Q: What does PBE+D3 give for cubic CsAu (space group Pm-3m)?
A: The volume per atom is 38.9 Å³ per atom.
As measured, it has a volume of 38.60 Å³/atom (293 K, diffraction).

Q: What does LDA give for cubic YbTe (space group Fm-3m)?
A: The volume per atom is 28.0 Å³ per atom.
Measurements on YbTe (Fm-3m) find a volume of 32.31 Å³/atom (diffraction).

Task: estimate the BLYP result for NbN (space group Fm-3m).
Answer: volume per atom 11.3 Å³ per atom
When it is measured, the volume is 10.50 Å³/atom (diffraction).

Task: estimate the PET-OMAD-S (machine-learned potential) result for cubic CsPbBr3 (-3% uniaxial strain along [110]).
Answer: volume per atom 40.3 Å³ per atom
Experiment gives unstrained CsPbBr3 (Pm-3m) a volume of 40.45 Å³/atom (diffraction).

Task: estimate the BLYP result for ThP2 (space group P4/nmm).
Answer: volume per atom 23.4 Å³ per atom

Q: What does MACE-MPA-0 (machine-learned potential) give for NiSb (space group F-43m)?
A: The volume per atom is 23.6 Å³ per atom.
When NiSb (P63/mmc) is measured, the volume is 17.28 Å³/atom (diffraction).

Task: estimate the PBE result for orthorhombic ZnSnO3 (space group Ibam).
Answer: volume per atom 17.8 Å³ per atom

Task: estimate the PBE result for hexagonal MoB2 (space group P6_3/mmc).
Answer: volume per atom 9.2 Å³ per atom
Experiment gives MoB2 (P6/mmm) a volume of 8.14 Å³/atom (diffraction).

Task: estimate the SevenNet-l3i5 (machine-learned potential) result for Pb4SnSe5 (space group I4/mmm) (+2.4% biaxial strain in the (001) plane).
Answer: volume per atom 30.9 Å³ per atom

Task: estimate the PET-MAD-S 1.6 (machine-learned potential) result for tetragonal BaNiSnTe4 (space group I-4) (+1.5% biaxial strain in the (001) plane).
Answer: volume per atom 32.0 Å³ per atom

Q: What does PET-OMat-S (machine-learned potential) give for monoclinic CuIn4AuSn4 (space group C2)?
A: The volume per atom is 25.1 Å³ per atom.

Task: estimate the PBEsol result for tetragonal NaLaHfSnO6 (space group I-4) (+0.8% uniaxial strain along [110]).
Answer: volume per atom 13.0 Å³ per atom

Task: estimate the LDA result for cubic Y2CdS4 (space group Fd-3m) (at 1.5 GPa).
Answer: volume per atom 23.4 Å³ per atom

Q: What does PBEsol give for tetragonal LuInTe2 (space group I4/mcm)?
A: The volume per atom is 31.0 Å³ per atom.

Task: estimate the PET-OMat-S (machine-learned potential) result for C40 VSi2 (-3% biaxial strain in the (10-10) plane).
Answer: volume per atom 12.2 Å³ per atom
In the lab, unstrained VSi2 (P6422) shows a volume of 12.82 Å³/atom (diffraction).

Q: What does MACE-MPA-0 (machine-learned potential) give for In6AlAs7 (space group Cm) (+1.6% uniaxial strain along [100])?
A: The volume per atom is 28.8 Å³ per atom.

Task: estimate the optB88-vdW result for monoclinic CaScBiTe2Se2 (space group P2/m).
Answer: volume per atom 30.4 Å³ per atom

Q: What does r2SCAN give for monoclinic CsBiO2 (space group C2/c)?
A: The volume per atom is 24.6 Å³ per atom.

Q: What does MACE-MPA-0 (machine-learned potential) give for La3Sc (space group Imm2)?
A: The volume per atom is 33.8 Å³ per atom.

Q: What does PBE give for MgCo6Ge3Si3 (space group P-6m2)?
A: The volume per atom is 12.5 Å³ per atom.

Task: estimate the PBE result for hexagonal CoCu (space group P-6m2).
Answer: volume per atom 11.5 Å³ per atom

Q: What does PET-OMat-S+D3(BJ) (machine-learned potential) give for monoclinic BiSbSeTe2 (space group C2/m) (C2/m order with 56% unlike pairs)?
A: The volume per atom is 30.7 Å³ per atom.

Task: estimate the revPBE result for tetragonal K4Cd2CS2 (space group P4/mmm) (at 0.5 GPa).
Answer: volume per atom 28.8 Å³ per atom

Q: What does PET-OMat-S (machine-learned potential) give for cubic CoAl (space group P2_13) (+1.2% biaxial strain in the (111) plane)?
A: The volume per atom is 12.3 Å³ per atom.

Q: What does MACE-MPA-0 (machine-learned potential) give for CdZnO2 (space group P4/nmm)?
A: The volume per atom is 16.4 Å³ per atom.

Q: What does GFN1-xTB (tight binding) give for cooperite (PtS) (+0.5% biaxial strain in the (100) plane)?
A: The volume per atom is 18.7 Å³ per atom.
As measured, unstrained PtS (P42/mmc) has a volume of 18.36 Å³/atom (diffraction).

Q: What does AM05 give for CsPbI3 (space group I4/mcm) (+2.4% uniaxial strain along [100])?
A: The volume per atom is 49.2 Å³ per atom.
As measured, unstrained CsPbI3 (Pnma) has a volume of 47.46 Å³/atom (295 K, diffraction).

Task: estimate the WC result for fcc Ni.
Answer: volume per atom 10.4 Å³ per atom
Experiment gives it a volume of 10.94 Å³/atom (diffraction).

Task: estimate the PET-OMat-S (machine-learned potential) result for ZrGeTe (space group P4/nmm).
Answer: volume per atom 21.9 Å³ per atom
When ZrGeTe (P4/nmm) is measured, the volume is 21.42 Å³/atom (diffraction).

Q: What does PBE+D3 give for sinoite (Si2N2O) (at 15 GPa)?
A: The volume per atom is 10.3 Å³ per atom.
Measurements on Si2N2O (Cmc21) at ambient pressure find a volume of 11.82 Å³/atom (diffraction).

Q: What does PBE give for tetragonal Cu2ZnSnSe4 (space group I-42m)?
A: The volume per atom is 24.3 Å³ per atom.
Measurements on Cu2ZnSnSe4 (I-42m) find a volume of 22.93 Å³/atom (diffraction).

Q: What does PET-OMat-S (machine-learned potential) give for monoclinic ordered Hf0.5Ti0.5O2 (space group C2) (+1% biaxial strain in the (001) plane)?
A: The volume per atom is 13.1 Å³ per atom.